Calculated properties

Formula & Space group & System & Functional & Calculated band gap [eV] & measured \\
\hline
Li2TaNbO6 & R-3 & -1.5% biaxial strain in the (0001) plane & HSE06@PBE & 4.85 & - \\
platinum thallium arsenide Pt$_{5}$TlAs & No. 123 & - & LDA & 0.00 & - \\
PZT 50/50 & No. 25 & - & GGA-PBEsol & 2.26 & - \\
trigonal tellurium & - & - & PBE+D2 & 0.00 & band gap = 0.33 eV (single crystal, 10 K, absorption edge fitted with exciton theory) \\
tin lead oxide Sn$_{3}$PbO$_{4}$ & - & sheet, +1.6% in-plane uniaxial strain perpendicular to the shortest lattice vector, other dimensions fixed & rSCAN & 2.99 & - \\
palladium zinc phosphide PdZnP$_{4}$ & No. 7 & -1% uniaxial strain parallel to [001] & HSE06@PBE & 1.02 & - \\
BaPbO$_{2}$S & No. 123 & - & GGA-PBEsol & 0.00 & - \\
ordered In$_{0.5}$Ga$_{0.5}$As & No. 39 & -1% uniaxial strain parallel to [001] & optB86b-vdW & 0.00 & unstrained In0.5Ga0.5As (alloy, F-43m): band gap = 0.75 eV \\